{"compound": "W3VCrN5", "space_group": "R3m", "method": "HSE", "remark": "not the ground state", "average DOS within approximately ±0.2 eV of the Fermi level [states/eV per atom]": 0.261, "spin polarisation near the Fermi level [%]": 9.09, "maximum site-projected spin moment [Bohr magnetons]": 2.586}
{"compound": "MgTiAg4", "space_group": "Cmmm", "system": "under uniaxial strain of +0.75% in the [100] direction", "method": "SCAN+rVV10", "average DOS within approximately ±0.2 eV of the Fermi level [states/eV per atom]": 0.428}
{"compound": "Ca2IrPtO6", "space_group": "P-3m1", "system": "on the lattice of Ba2IrPtO6", "method": "LDA", "average DOS within approximately ±0.2 eV of the Fermi level [states/eV per atom]": 0.874, "maximum site-projected spin moment [Bohr magnetons]": 0.000}
{"compound": "ScRhIn5", "space_group": "P4/mmm", "method": "GGA-PBEsol", "average DOS within approximately ±0.2 eV of the Fermi level [states/eV per atom]": 0.325}
{"compound": "Ba2AuCuAs2", "space_group": "P-6m2", "system": "external pressure of 4 GPa", "method": "r²SCAN", "average DOS within approximately ±0.2 eV of the Fermi level [states/eV per atom]": 0.073}
{"compound": "TaCo3", "space_group": "I4/mmm", "method": "r²SCAN", "average DOS within approximately ±0.2 eV of the Fermi level [states/eV per atom]": 1.008, "G_VRH [GPa]": 140.6, "Young's modulus (Voigt–Reuss–Hill average) [GPa]": 359.0, "elastic stiffness constant C11 [GPa]": 395.2, "elastic stiffness constant C12 [GPa]": 209.5, "elastic stiffness constant C13 [GPa]": 198.4}
{"compound": "YAu2Zn5", "space_group": "Immm", "system": "-0.75% (001) biaxial strain", "method": "GGA-PBEsol", "average DOS within approximately ±0.2 eV of the Fermi level [states/eV per atom]": 0.349, "strain energy [meV atom⁻¹]": 0.846, "direction-averaged in-plane stress σ_ip (positive for tension) [GPa]": -0.888}
{"compound": "LaPdInGa2", "space_group": "Imm2", "system": "+4.5% (100) biaxial strain", "method": "r²SCAN", "average DOS within approximately ±0.2 eV of the Fermi level [states/eV per atom]": 0.538, "strain energy [meV atom⁻¹]": 34.95, "direction-averaged in-plane stress σ_ip (positive for tension) [GPa]": 5.237}
{"compound": "alpha-As", "system": "external pressure of 1 GPa", "method": "r2SCAN+D3(BJ)", "average DOS within approximately ±0.2 eV of the Fermi level [states/eV per atom]": 0.059}
{"compound": "Ru2Pd3Pt3", "space_group": "C222", "method": "PBEsol+SOC", "average DOS within approximately ±0.2 eV of the Fermi level [states/eV per atom]": 1.322}
{"compound": "L12 Cu3Ag", "method": "r2SCAN-L", "average DOS within approximately ±0.2 eV of the Fermi level [states/eV per atom]": 0.311}
{"compound": "Heusler NbCo2Al", "space_group": "Fm-3m", "system": "at 4 GPa", "method": "HSE", "average DOS within approximately ±0.2 eV of the Fermi level [states/eV per atom]": 0.144, "spin polarisation near the Fermi level [%]": 86.23, "maximum site-projected spin moment [Bohr magnetons]": 1.331, "measured": "NbCo2Al (Fm-3m) at ambient pressure: ordered moment = 0.67 μB (for Co)"}